Calculated properties

ZrSnS4, nanosheet by r2SCAN => computed Eg 0.62 eV
GeSiC2 (space group P63mc), on the lattice of SnSiC2 by PET-MAD-S 1.6 (machine-learned potential) => bulk elastic modulus 96 GPa
Mn2Mo2O7 (space group Fdd2) by PBE+U => net magnetization 0.73 μB per atom
Hf3CN2 (space group C2/m), -1% biaxial strain in the (001) plane by AM05 => density of states within about 0.4 eV of the Fermi energy 0.243 states/eV per atom, E(ε) − E(0) 4.632 meV atom⁻¹, average in-plane normal stress (+ tensile, − compressive) -6.677 GPa
Li2O (space group Fm-3m) by PBE (remark: without LO-TO splitting) => ω_max(Γ) 522 cm^-1; vs lab value: highest zone-centre phonon = 520 cm⁻¹ (antifluorite, powder, Raman spectroscopy)
NiPd (space group Pm-3m), at 1.5 GPa by SevenNet-0 (machine-learned potential) => average volume per atom 13.0 A^3/atom
TiSTe (space group P63mc) by LDA => average volume per atom 21.9 A^3/atom
Cd4SSeTe2 (space group P-42m) by r2SCAN => computed minimum direct band gap 0.920 eV
Cu4In (space group P-6m2) by r2SCAN (remark: doubtful: it includes the strain energy of another functional's geometry) => formation enthalpy 0.24 eV atom⁻¹
PbRuO3 (space group Pm-3m), at 7.5 GPa by PBE => net magnetization 0.30 μB per atom
Hf4CNS2 (space group P-31m) by MACE-MPA-0 (machine-learned potential) => formation enthalpy -1.48 eV atom⁻¹
C15 ZrNi2, at 3 GPa by PBEsol => density of states within about 0.2 eV of the Fermi energy 1.017 states/eV per atom